Calculated properties

O5TaV in Pm, monoclinic, at a pressure of 3 GPa by DFT-r2SCAN (remark: doubtful) -> conduction-band effective mass 1.06 m_0
P3Rb2 in Fmmm, orthorhombic by DFT-PBE -> VRH shear modulus G 8.16 GPa, VRH-averaged elastic modulus E 20.68 GPa, polycrystalline Poisson's ratio ν (Hill average) 0.267, polycrystalline P-wave velocity 3.115 km/s, shear sound speed (polycrystalline) 1.757 km/s
Ge2In6IrO8 in Fm-3m, cubic by DFT-PBE -> E_form -1.24 eV atom⁻¹
Al5BN6 in R32, rhombohedral by DFT (LDA) -> E_form -1.66 eV atom⁻¹
rock-salt CrN in Fm-3m by DFT-PBEsol (remark: not the ground state) -> net magnetization 1.19 μB/atom
WNbS2Se2 in P3m1 by optB88-vdW -> incompressibility 51 GPa
L11 CuNi by DFT-PBEsol -> E_form 0.01 eV atom⁻¹
YScIn2N4 in Pmmm by PET-MAD-S 1.6 (machine-learned potential) -> VRH shear modulus G 114.6 GPa, VRH-averaged elastic modulus E 285.0 GPa, polycrystalline Poisson's ratio ν (Hill average) 0.244, polycrystalline P-wave velocity 7.061 km/s, shear sound speed (polycrystalline) 4.110 km/s, Debye temperature from elastic wave velocities 579.7 K
Ge4SSeTe2 in Pm, monoclinic by TASK (remark: doubtful: the gap is so narrow that the bands may be inverted) -> conduction-band effective mass 0.13 m_0
rock salt OSr in Fm-3m, cubic by DFT-PBE -> polycrystalline Poisson's ratio ν (Hill average) 0.225, polycrystalline P-wave velocity 5.707 km/s, shear sound speed (polycrystalline) 3.399 km/s, Debye temperature from elastic wave velocities 430.1 K; vs measured: Poisson's ratio 0.212 (rock salt, single crystal, 300 K, Hill average from single-crystal constants, ultrasonic pulse), longitudinal speed of sound 5.674 km/s (300 K, Hill average of single-crystal elastic constants), transverse speed of sound 3.49 km/s (240 K, Hill average of single-crystal elastic constants), Debye temperature 438.1 K (rock salt, 298 K, from elastic constants, Hill average of single-crystal elastic constants, ultrasonic pulse)
NbO8TaZr2 in P-4m2, tetragonal, at a pressure of 5 GPa by PET-OMat-S (machine-learned potential) -> atomic volume 10.8 Å^3/atom
CuSe3 in P4/mmm, tetragonal by DFT-PBE (remark: doubtful) -> electronic density of states near the Fermi level (within about 0.2 eV) 0.361 states/eV per atom
cubic SrTiO3 in Pm-3m by DFT-PBE (remark: without LO-TO splitting) -> highest-frequency Γ mode without LO–TO splitting 509 cm-1; vs measured: highest zone-centre phonon 546 cm⁻¹ (cubic perovskite, earlier experimental reports)
LiScSe2 in Imma, orthorhombic by DFT (LDA) -> incompressibility 66 GPa
CoTiAl in F-43m by DFT-r2SCAN -> density ρ 4.506 g cm⁻³, avg. NN distance r_NN 2.520 Å, cell parameter a 5.821 Å, mean bond length between the Ti site and its 8 nearest neighbours 2.520 Å
AlGaIn6N8 in P3m1, trigonal, uniaxial strain ∥ [0001]: -1.5% by GFN1-xTB (tight binding) -> E(ε) − E(0) 1.337 meV atom⁻¹, σ (uniaxial, tension positive) -1.763 GPa
Ag5Cl2NS4 in Amm2, orthorhombic by MACE-MPA-0 (machine-learned potential) -> incompressibility 45 GPa
FeMnNi9Pt in Amm2, orthorhombic, +2.4% (001) biaxial strain by DFT-PBE -> net magnetization 1.03 μB/atom
CrPS4, sheet, biaxially strained in plane by +0.5% by DFT-PBE -> theoretical energy gap 0.78 eV
CMn2O in R-3m, rhombohedral by PET-OMat-S (machine-learned potential) -> atomic volume 10.4 Å^3/atom
YNbPtZn in Pm, -0.5% biaxial strain in the (001) plane by DFT-PBE -> electronic density of states near the Fermi level (within about 0.2 eV) 0.912 states/eV per atom, avg. Fermi velocity v_F 2.408 10⁵ m/s, E(ε) − E(0) 0.484 meV atom⁻¹, mean in-plane stress (negative in compression) -0.676 GPa
Hf2Mo2CN in Cmmm, +1% biaxial strain in the (010) plane by DFT-PBE -> electronic density of states near the Fermi level (within about 0.2 eV) 0.623 states/eV per atom
Sc3Y2N5 in I4/mmm by MACE-MPA-0 (machine-learned potential) -> lowest ω_opt(Γ) (< 0 if imaginary) 123.6 cm-1
Be2GaN2Cl in P-6m2 by HSE06@PBE -> theoretical energy gap 2.08 eV